Computed values

According to DFT-PBEsol, Cu2Ag7 (P-31m) has a density of states within about 0.2 eV of the Fermi level of 0.240 states/eV per atom.
According to DFT-PBEsol, Sn3Np (P4/mmm, #123) (biaxial ε∥ = +1.5%, (100) plane) has a net moment of 0.00 μB/atom.
At the MACE-MPA-0 (machine-learned potential) level, GaCo4Pt4 (I4/mmm, #139) shows a volume of 13.6 Å³/atom.
At the DFT (LDA) level, Ti2Se3Te (R3m) shows a density of states within about 0.2 eV of the Fermi level of 0.695 states/eV per atom.
At the MACE-MPA-0+D3(BJ) (machine-learned potential) level, C10H6B2F4N4 (C2/m, #12) (at 6 gigapascals) shows a lowest optical phonon at the zone centre (negative if imaginary) of -79.31 cm⁻¹.
At the HSE12s level, Ag2TeI6 (R-3, #148) shows a mean electron mass of 1.40 m_e.
At the DFT-r2SCAN level, Cd3Mg3SSe5 (P3m1, #156) shows an energy of formation of -1.13 eV/atom.
According to SevenNet-0 (machine-learned potential), Ba5As2OSe (P4/mmm, #123) has a lowest optical phonon at the zone centre (negative if imaginary) of -96.06 cm⁻¹.
According to rMS-RPBEl, Au3Ge (I4/mmm) has a calculated band gap of 0.00 eV.
According to OFR2, Sc2NAs (R-3m) has a density of states within about 0.2 eV of the Fermi level of 0.265 states/eV per atom and a mean Fermi velocity of 5.436 10⁵ m/s.
At the PET-OMat-S (machine-learned potential) level, LiRu2Mn (R-3m, #166) (at 9 gigapascals) shows a volume of 11.7 Å³/atom.
According to PET-MAD-S 1.6 (machine-learned potential), Y3Ge7 (Cmmm, #65) has an energy of formation of -0.55 eV/atom.
According to DFT-r2SCAN, Ga3Mn5 (I4/mcm, #140) has a volume of 14.9 Å³/atom.
According to PBEsol+D3(BJ), Ga5NPAs3 (P1, #1) (P1 ordering, 45% unlike pairs) (remark: doubtful: it includes the strain energy of another functional's geometry) has an energy relative to the Cm order with 42% unlike pairs of 1.782 meV/atom.
According to DFT-r2SCAN, Sr3Sb2O8 (R-3m, #166) (biaxial ε∥ = +2%, (0001) plane) has an energy relative to the unstrained cell of 4.154 meV/atom and a mean in-plane stress, positive in tension of 2.252 GPa.
In experiments on unstrained SiC (P3m1), the volume is 10.34 Å³/atom (diffraction). According to DFT-r2SCAN, 15R-SiC (R3m, #160) (-1.6% uniaxial deformation along [1-100]) has a volume of 10.2 Å³/atom.